Computed values

LaTa2Ge2 [I4/mmm] (+0.75% biaxial strain in the (100) plane) was studied in PET-OMAD-S (machine-learned potential), where its energy relative to the unstrained cell equals 0.585 meV/atom and its mean in-plane stress, positive in tension equals 0.988 GPa.
As2S2Se [R3m] (+1% (0001) biaxial strain) was studied in r2SCAN+D3(BJ), where its volume equals 21.3 Å³ per atom.
Within MS1, CV [P6_3/mmc] (initialized in the NiAs-type phase) is found to have a density of states within about 0.2 eV of the Fermi level of 0.636 states/eV per atom and a mean Fermi velocity of 3.006 10⁵ m/s.
Within v2-sregTM, BeMg4Te5 [I-4] is found to have a hole mass (harmonic mean over directions) of 0.431 m_e.
Within vdW-DF, Ba3Bi2Li2NaSb [Imm2] (remark: doubtful: it includes the strain energy of another functional's geometry) is found to have an energy relative to the Amm2 order of -0.301 meV/atom.
Within PBEsol+SOC, Au2U [Cmmm] (+1% (001) biaxial strain) is found to have a density of states within about 0.4 eV of the Fermi level of 1.521 states/eV per atom, a largest spin moment on one atom of 2.265 μB and a largest orbital moment on one atom, in size of 1.428 μB. As measured, unstrained Au2U (P6/mmm) has an ordered moment of 1 μB (for U, 2 K, magnetometry and neutron diffraction).
Within rVV10, ClHTl2 [P4/mmm] (remark: without LO-TO splitting) is found to have a highest zone-center phonon frequency of 135 cm⁻¹.
Within PET-OMat-S (machine-learned potential), HgMg2S4Zn [Cm] (under biaxial strain of +3% in the (010) plane, other dimensions fixed) is found to have an energy relative to the unstrained cell of 15.99 meV/atom and a mean in-plane stress, positive in tension of 3.468 GPa.
Rb2LiGaF6 [Fm-3m] (on the lattice of K2LiGaF6) was studied in GGA-PBEsol, where its mean distance to the nearest neighbour equals 2.102 Å and its mean distance from the Rb site to its 12 nearest neighbours equals 2.809 Å.
Within GGA-PBEsol, Ag3Al5 [Pmmm] is found to have a volume of 16.4 Å³ per atom.
PbMgPF [P4/nmm] was studied in rev-vdW-DF2, where its shear modulus (Hill average) equals 14.88 GPa, its Young's modulus (Hill average) equals 40.92 GPa, its elastic constant C11 equals 107.3 GPa, its elastic constant C12 equals 32.63 GPa and its elastic constant C13 equals 37.43 GPa.
Al2InNi5 [Cmmm] was studied in r²SCAN, where its lattice constant a equals 6.912 Å, its lattice constant b equals 7.599 Å, its lattice constant c equals 3.735 Å, its density equals 7.825 g/cm³ and its mean distance to the nearest neighbour equals 2.468 Å.
Co2FeNPt [P4/mmm] was studied in r²SCAN, where its net magnetic moment equals 1.30 μB per atom.
NbPt3S3Se5 [P3m1] (+2.25% uniaxial strain along [0001], other dimensions held) was studied in rVV10, where its density of states within about 0.4 eV of the Fermi level equals 0.346 states/eV per atom, its energy relative to the unstrained cell equals 1.126 meV/atom and its uniaxial stress, positive in tension equals 0.717 GPa.
Within r2SCAN+rVV10, GeIn2Te4 [R-3m] is found to have a formation energy of -0.27 eV per atom.
Within HSE06+D3, β-OPb (under uniaxial strain of +1.6% in the [001] direction) is found to have a calculated smallest direct gap of 3.437 eV, an energy relative to the unstrained cell of 1.168 meV/atom and a uniaxial stress, positive in tension of 1.281 GPa. In the lab, unstrained OPb (P4/nmm) shows a smallest direct gap of 2.84 eV (300 K, optical absorption).
Within r²SCAN, GaMg3N3 [P6_3/mmc] is found to have a mean electron effective mass of 0.19 electron masses.
Ni3PtV6 [Amm2] (under 8 GPa pressure) was studied in GGA-PBEsol, where its volume equals 11.9 Å³ per atom.
Within LDA+SOC, Al3GaLa2Pd4 [P-4m2] (under uniaxial strain of -3.6% in the [001] direction, other dimensions fixed) is found to have a density of states within about 0.2 eV of the Fermi level of 0.584 states/eV per atom and a uniaxial stress, positive in tension of -6.026 GPa.
Al6AsNP4 [P3m1] (under 2 GPa pressure) was studied in MS1, where its onset of strong absorption (10 per μm) equals 3.873 eV, its reflectance at 589 nm equals 23.82 %, its refractive index at 589 nm equals 2.904, its extinction coefficient at 589 nm equals 0.083, its refractive index at 193 nm equals 2.044 and its extinction coefficient at 193 nm equals 2.700.
CS2 [P42/mnm] was studied in rMGGAC, where its calculated smallest direct gap equals 3.704 eV.
Within MACE-MPA-0 (machine-learned potential), N5Sc4Y [I4/m] is found to have a lowest optical phonon at the zone centre (negative if imaginary) of 195.0 cm⁻¹.
TeZn [P6_3/mmc] was studied in r²SCAN, where its density of states within about 0.2 eV of the Fermi level equals 0.267 states/eV per atom, its mean Fermi velocity equals 4.965 10⁵ m/s and its energy relative to the P63mc (form 1) structure equals 354.7 meV/atom.
Within GW (G0W0@r2SCAN), Mg2Zn4Se5Te [Cm] (+2% biaxial strain in the (100) plane) is found to have a calculated smallest direct gap of 2.422 eV.
CdPb3S4 [P4/mmm] (ordered, space group P4mm) was studied in GGA-PBEsol, where its energy relative to the P4/mmm order equals 0.013 meV/atom.
Within BEEF-vdW, Cu2La2Se5 [P4_2/m] is found to have a volume of 26.1 Å³ per atom.
pyrite-type O2Pt (+2.4% (111) biaxial strain) was studied in mBEEF, where its energy relative to the unstrained cell equals 18.34 meV/atom and its mean in-plane stress, positive in tension equals 12.38 GPa.
Within r²SCAN, BaO6PtTe [P312] is found to have a calculated smallest direct gap of 2.569 eV.
FNbO7SbTa [Amm2] was studied in r²SCAN, where its calculated band gap equals 2.08 eV.
Within AM05, GaNi4Pt4 [I4/mmm] is found to have a net magnetic moment of 0.17 μB per atom.
Within r2SCAN0, corundum-type In2O3 [R-3c] (+2.25% shear strain between [0001] and [1-100]) is found to have a calculated smallest direct gap of 3.872 eV. In the lab, unstrained In2O3 (Ia-3) shows a band gap of 2.6 eV.
Within r²SCAN, CuLi2PS4 [Pc] is found to have a volume of 18.6 Å³ per atom.